Calculated properties

[r²SCAN+rVV10] cubic In2PdLi (110) surface (#225): surface energy = 0.89 J/m2
[r2SCAN] orthorhombic Al6Au2Ag2Cu6Ni3 (#65): formation energy = -0.31 eV/atom
[r2SCAN] TlSbS2 (R-3): shear modulus = 9 GPa, Young's modulus = 24 GPa
[a hybrid's calculation of manganese's light (HSE06 ΔSCF on r²SCAN+U's structure, scaled to measurement)] Mg2CdS3 (Fdd2): energy of Mn²⁺'s emission = 2.22 eV
[r²SCAN+U] spinel MoLi2O4: shear modulus = 39 GPa, Young's modulus = 100 GPa
[r2SCAN] Ni3InAs (Pbcm): volume = 13.7 Å³/atom
[PET-MAD, on structures that it relaxed and DFT didn't] cubic SnK4O (311) surface (#216) (remark: on the second side of (311), N next to K, H to O): energy of NH3's fragments side by side by a learned potential, which relaxed the structures = -1.20 eV
[r2SCAN] Na5Ta12N20 (C2/m): density = 9.68 g/cm³, energy above competing phases = 76 meV/atom, cohesive energy = 6.44 eV/atom, states at Fermi level = 0.24 per eV per atom
[r2SCAN] K6W2O9 (Fm-3m): formation energy = -2.10 eV/atom
[r2SCAN] Hf2N (Pnnm), (211) surface: work function = 3.31 eV
[PBEsol] tetragonal Nb3ZrSr5Te6 (#139): formation energy = -1.20 eV/atom
[r2SCAN] orthorhombic Ti5ScC4N2 (#47): volume = 10.3 Å³/atom
[r²SCAN+rVV10] Bi2Te3 (P-3c1), (0001) surface: ionization energy = 5.46 eV; vs expt.: Bi2Te3 (R-3m): ionisation energy = 5.3 eV (photoemission threshold)
[r2SCAN] tetragonal Pd4Na (121) surface (#87): work function = 3.98 eV
[r2SCAN] Cs8Co3FeW3ReN14 (P1): formation energy = -0.41 eV/atom
[HSE06] Cu7HfMo3O16(CO4) (P1): formation energy = -1.42 eV/atom